formula & space group & case & theory & remark & average volume per atom [A^3/atom] & experiment \\
\hline
B$_2$NP & P-6m2 & - & PET-OMat-S+D3(BJ) (machine-learned potential) & - & 13 & - \\
W$_4$S$_3$Te$_5$ & Pm & - & vdW-DF-cx & - & 24 & - \\
BaCaHf$_2$O$_6$ & Pm & - & DFT (PBEsol) & - & 14 & - \\
Ca4PdO6 & R-3c & -1.2% biaxial strain in the (0001) plane & r2SCAN meta-GGA & - & 13 & - \\
Ti$_3$Ir$_3$GeSi$_2$ & P-6 & - & PW91 & - & 15 & - \\
NbOI$_2$ & C2 & under uniaxial strain of -1% in the [001] direction & DFT-LDA & doubtful & 26 & - \\
dhcp Pd & - & - & DFT (PBE) & - & 15 & Pd (Fm-3m): volume 14.71 Å³/atom (diffraction) \\
GeSiN2O & Cc & - & PET-OMAD-S (machine-learned potential) & - & 13 & - \\
SrHCl & P6$_3$/mmc & - & r2SCAN meta-GGA & - & 20 & SrHCl (P4/nmm): volume 19.50 Å³/atom (diffraction) \\
In3Ga2AlN6 & P3m1 & -1.5% uniaxial strain along [11-20] & PET-OMat-S (machine-learned potential) & - & 14 & - \\
Ho$_9$VRe$_3$Pb & P6$_3$/mmc & - & DFT (PBE) & - & 25 & - \\
Tl & P6$_3$/mmc & -0.5% isotropic strain within the (0001) plane & r2SCAN meta-GGA & doubtful: the k-mesh, or the interpolation on it, may be too coarse & 30 & unstrained Tl (P63/mmc): volume 28.04 Å³/atom (5 K, diffraction) \\